Within DFT (PBEsol), MgCdMn4S2Se4 (P1) (remark: not the ground state) is found to have a volume of 24.2 Å^3/atom. Within DFT (r2SCAN), SrMgS2O8 (R-3) is found to have a volume of 11.7 Å^3/atom. Co4Pd (I4/mmm) was studied in MEAM (force field), where its volume equals 11.8 Å^3/atom. Within DFT (r2SCAN), Zr2Zn3Al3 (Pmmm) (+0.75% biaxial strain parallel to (100)) is found to have a volume of 16.8 Å^3/atom. ZrRuCoAl (F-43m) was studied in MACE-MPA-0 (machine-learned potential), where its volume equals 14.8 Å^3/atom. Within DFT (LDA), face-centered cubic Ar is found to have a volume of 30.0 Å^3/atom. Within r2SCAN+D3(BJ), C6H11NSe5 (P1) (under an applied pressure of 6 GPa) is found to have a volume of 10.2 Å^3/atom. Cu4STe3 (P4mm) was studied in rev-vdW-DF2, where its volume equals 20.9 Å^3/atom. Within MACE-MPA-0 (machine-learned potential), BaScB2O6 (R-3) is found to have a volume of 13.5 Å^3/atom. cubic CsPbCl3 (Pm-3m) (+1% biaxial strain in the (001) plane) was studied in DFT (PBEsol), where its volume equals 36.0 Å^3/atom. When unstrained CsPbCl3 (Pm-3m) is measured, the volume is 35.22 Å³/atom (diffraction). Within HISS, Nb3Mo13 (Amm2) (under an applied pressure of 10 GPa) is found to have a volume of 15.2 Å^3/atom. Within PET-MAD-S 1.6 (machine-learned potential), KBaP (F-43m) (+2.4% biaxial strain parallel to (110)) is found to have a volume of 37.8 Å^3/atom. BaAuSn3 (I4mm) (-1% biaxial strain in the (001) plane) was studied in DFT (r2SCAN), where its volume equals 28.3 Å^3/atom. In experiments on unstrained BaAuSn3 (I4mm), the volume is 27.75 Å³/atom (293 K, diffraction). C4H5NO4Se (P-1) (uniaxial [010] strain of +1.6%) was studied in rVV10, where its volume equals 10.5 Å^3/atom. Y2Sc2InN5 (Imm2) was studied in MACE-MPA-0 (machine-learned potential), where its volume equals 13.1 Å^3/atom. Within DFT (PBEsol), TaTiPt10 (C2/m) is found to have a volume of 15.1 Å^3/atom. Within MACE-MPA-0 (machine-learned potential), Cu2HgAl2S5 (P1) (Cm configuration, 37% heteroatomic pairs) (remark: doubtful: it relaxed to a cell whose proportions differ from the given one's by over 8%) is found to have a volume of 21.3 Å^3/atom. Within DFT (PBEsol), MgLa2FeO6 (C2/m) (under an applied pressure of 4 GPa) is found to have a volume of 11.0 Å^3/atom. LaCuSb (P6_3/mmc) was studied in PET-MAD-S 1.6 (machine-learned potential), where its volume equals 24.8 Å^3/atom. Co6Al (R-3) was studied in MEAM (force field), where its volume equals 11.6 Å^3/atom. Sn2As2Te5 (P-3m1) (P-3m1 order with 29% unlike pairs) was studied in rev-vdW-DF2, where its volume equals 29.8 Å^3/atom. Within hybrid DFT (HSE06), D022 NbAl3 is found to have a volume of 15.7 Å^3/atom. Cr2W5 (C2/m) (-1.2% biaxial strain parallel to (010)) was studied in DFT (PBEsol), where its volume equals 14.3 Å^3/atom. ZrNi2In5 (I4/mmm) (+0.5% biaxial strain parallel to (001)) was studied in DFT (r2SCAN), where its volume equals 18.8 Å^3/atom.